Computed values

intermetallic Sc6Cu4AlIn in #47; DFT (PBEsol) (remark: doubtful: it relaxed to a cell whose proportions differ from the given one's by over 8%); electronic density of states near the Fermi level (within about 0.4 eV): 0.815 states/eV per atom; total energy with respect to the I4/mmm-ordered phase: -1.583 meV/atom
hafnium niobium vanadium nitride (Hf2NbVN4) in #2, P-1 ordering, 80% unlike pairs; hybrid DFT (HSE06); electronic density of states near the Fermi level (within about 0.4 eV): 0.113 states/eV per atom
TaSn3SSe7 in #156, (0001) plane strained biaxially by +1%, remaining dimensions unchanged; DFT (LDA); electronic density of states near the Fermi level (within about 0.4 eV): 0.234 states/eV per atom
intermetallic HfFe2Pd9 in #123, (110) plane strained biaxially by +2%, remaining dimensions unchanged; DFT (r2SCAN); electronic density of states near the Fermi level (within about 0.4 eV): 0.634 states/eV per atom; spin polarization P close to the Fermi level: -31.00 %; maximum local spin moment: 3.581 μ_B
titanium zirconium nitride (TiZrN2) in #12; DFT (PBEsol); electronic density of states near the Fermi level (within about 0.4 eV): 0.384 states/eV per atom
rhodium silver germanide (Rh2AgGe) in #123, P4/mmm ordering, 67% unlike pairs; SCAN+rVV10; electronic density of states near the Fermi level (within about 0.4 eV): 0.683 states/eV per atom
intermetallic Mn3PtPdNi7 in #47, pressurized to 1.5 GPa; WC; electronic density of states near the Fermi level (within about 0.4 eV): 1.079 states/eV per atom; spin polarization P close to the Fermi level: 6.05 %; maximum local spin moment: 3.241 μ_B
titanium niobium sulfide (TiNb3S8) in #164; rMS-RPBEl; electronic density of states near the Fermi level (within about 0.4 eV): 0.488 states/eV per atom
Ti2Rh8Zn3InGa2 in #139; r²SCAN+rVV10; electronic density of states near the Fermi level (within about 0.4 eV): 0.237 states/eV per atom
4Hb-TaS2, (0001) plane strained biaxially by +1.5%, remaining dimensions unchanged; vdW-DF3-opt1; electronic density of states near the Fermi level (within about 0.4 eV): 0.545 states/eV per atom; E(ε) − E(0): 6.203 meV/atom; mean in-plane normal stress in the tension-positive convention: 3.555 GPa
intermetallic Cu5In2 in #66, lattice fixed to that of Ag5In2; r²SCAN-L (remark: doubtful: a control may not isolate what it is meant to, or may not be quite as described); electronic density of states near the Fermi level (within about 0.4 eV): 0.359 states/eV per atom
FePt4Pd in P4/mmm, spins up-up-down; DFT (LDA); electronic density of states near the Fermi level (within about 0.4 eV): 1.356 states/eV per atom; spin polarization P close to the Fermi level: 3.12 %; maximum local spin moment: 2.666 μ_B; energy relative to the FM-initialized state: 76.02 meV per Fe atom
pyrochlore Lu2V2O7 in #227, pressurized to 4 GPa; vdW-DF2; electronic density of states near the Fermi level (within about 0.4 eV): 0.396 states/eV per atom; spin polarization P close to the Fermi level: 93.12 %; maximum local spin moment: 0.962 μ_B; vs observed: Lu2V2O7 (Fd-3m) at ambient pressure: ordered moment 0.95 μB (powder, for V, 5 K, SQUID saturation moment per V)
silver gold antimonide (Ag12AuSb3) in #42; DFT (PBEsol) (remark: doubtful: the average over energy may be far from the value at the Fermi level itself, and can even change the other way); electronic density of states near the Fermi level (within about 0.4 eV): 0.253 states/eV per atom
zinc copper oxide (Zn7CuO8) in #123; DFT (r2SCAN); electronic density of states near the Fermi level (within about 0.4 eV): 0.071 states/eV per atom; spin polarization P close to the Fermi level: -80.57 %; Voigt–Reuss–Hill shear modulus: 70.04 GPa; E_Hill: 187.6 GPa; elastic constant C11: 251.9 GPa; elastic constant C12: 159.6 GPa
As2NbTe3 in #164; MS2; electronic density of states near the Fermi level (within about 0.4 eV): 0.491 states/eV per atom